Computed values

* SnSi2 (space group Imma), external pressure of 1 GPa: GGA-PBEsol volume 24 Å³ per atom
* P2Se (space group C2/m): DFT-LDA (remark: doubtful: it relaxed to a cell whose proportions differ from the given one's by over 8%) volume 21 Å³ per atom
* Zn2HfO4 (space group Pbam): GGA-PBEsol volume 12 Å³ per atom
* β-BeO, ε_[001] = -1%, uniaxial: PET-MAD-S 1.6 (machine-learned potential) volume 7 Å³ per atom [observed: unstrained BeO (P42/mnm): volume = 6.97 Å³/atom (diffraction)]
* MoTaNbAl9 (space group Fmm2): HSE volume 15 Å³ per atom
* Cu2CdSiSeTe3 (space group Cm), ε_[100] = -1%, uniaxial: GGA-PBEsol volume 26 Å³ per atom
* ordered In0.5Ga0.5As0.75Sb0.25 (space group P3m1), under biaxial strain of +1% in the (0001) plane: rev-vdW-DF2 volume 28 Å³ per atom
* ZnAc2O4 (space group I4/mmm): HSE volume 15 Å³ per atom
* FeCoSi4 (space group I422): PET-OMat-S (machine-learned potential) volume 12 Å³ per atom
* CsTiO6Br (space group P312): DFT-LDA volume 16 Å³ per atom
* CsBaP (space group P4/nmm): GGA-PBEsol volume 41 Å³ per atom
* Al7As5Sb2 (space group R3m): HISS volume 24 Å³ per atom
* Si2CGe (space group P3m1): r2SCAN+SOC volume 15 Å³ per atom
* Sc2Hf2O7 (space group C2/m): GGA-PBEsol volume 14 Å³ per atom
* Na2CaHfTe4 (space group P2/m), under biaxial strain of -2.4% in the (001) plane: rev-vdW-DF2 volume 29 Å³ per atom
* damiaoite (PtIn2): GGA-PBEsol (remark: doubtful: two programs disagree under PBEsol) volume 22 Å³ per atom [observed: volume = 21.37 Å³/atom (diffraction)]
* Zr2CuAl (space group Pmmm): r²SCAN volume 18 Å³ per atom
* TaMo5 (space group P2/m), ε_[100] = -1%, uniaxial: CHGNet 0.3.0 (machine-learned potential) volume 16 Å³ per atom
* CsK2AsO4 (space group I-42m): MACE-MPA-0 (machine-learned potential) volume 21 Å³ per atom
* LaAuO2 (space group R-3m): MACE-MPA-0 (machine-learned potential) volume 20 Å³ per atom
* MgLaPd2Al (space group I-4m2): GGA-PBEsol volume 20 Å³ per atom
* Al3NAs2 (space group I-4m2), ε_[110] = +1.5%, uniaxial: PET-OMat-S (machine-learned potential) volume 18 Å³ per atom
* HfTiN2S (space group I4mm), under biaxial strain of +0.5% in the (001) plane: GGA-PBEsol volume 18 Å³ per atom
* ordered AgIn0.5Ga0.5Te0.5Se1.5 (space group P1): r²SCAN volume 28 Å³ per atom
* MnNi7 (space group Fm-3m): SevenNet-0 (machine-learned potential) volume 11 Å³ per atom
* HfTa3C4 (space group Pm-3m): OFR2 volume 11 Å³ per atom
* Si3C (space group P-4m2), +0.8% biaxial strain in the (001) plane: vdW-DF3-opt2 volume 15 Å³ per atom
* Ti4ZrN4 (space group I4/m), under biaxial strain of -4.5% in the (001) plane: MACE-MPA-0 (machine-learned potential) volume 11 Å³ per atom
* PbSi4C2Ge3 (space group Imm2): MACE-MPA-0 (machine-learned potential) volume 18 Å³ per atom
* LaGaIn2O6 (space group R-3): optPBE-vdW volume 15 Å³ per atom
* RuIr2 (space group P-3m1): r²SCAN volume 14 Å³ per atom
* LaZnAl (space group Imm2): PET-OMat-S (machine-learned potential) volume 23 Å³ per atom